Simulation summary

| compound | space group | case | theory | V/N [Å³ per atom] | experimental value |
|---|---|---|---|---|---|
| CoAg3C6As6 | P-31m | - | DFT (PBEsol) | 21.4 | - |
| zinc-blende aluminum phosphide | - | - | TM | 20.3 | - |
| In3AlP2As2 | No. 8 | - | HSE06 hybrid DFT | 25.5 | - |
| AgCuGa2O4 | No. 187 | under an applied pressure of 4.5 GPa | r²SCAN+D3(BJ) | 11.2 | - |
| MgZnSi | No. 216 | - | DFT (PBEsol) | 17.5 | - |
| Cd2Si2PSbAs2 | No. 5 | - | DFT-LDA | 23.8 | - |
| CuMn2InS4 | No. 121 | - | HSE06 hybrid DFT | 21.8 | - |
| FeTeSe | No. 31 | - | r2SCAN meta-GGA | 18.8 | - |
| ZrWNb2N4 | No. 156 | - | r2SCAN meta-GGA | 10.8 | - |
| W3Te4 | No. 176 | - | DFT (PBEsol) | 23.3 | - |
| ZnAgGaSe2S | No. 1 | - | PET-OMat-S (machine-learned potential) | 23.9 | - |
| scheelite lanthanum niobate | - | +1.5% uniaxial strain parallel to [001] | r²SCAN+SOC | 14.3 | unstrained LaNbO4 (C2/c): volume 13.85 Å³/atom (diffraction) |
| SrCuGe3 | No. 107 | - | vdW-DF-C09 | 20.0 | - |
| RaS2 | No. 15 | +1.6% equibiaxial strain in (001) | r2SCAN meta-GGA | 32.7 | - |
| YSeI | No. 59 | -3% equibiaxial strain in (001) | r²SCAN+D3(BJ) | 34.8 | - |
| SnHfO3 | No. 160 | -4.5% equibiaxial strain in (0001) | mBEEF | 13.6 | - |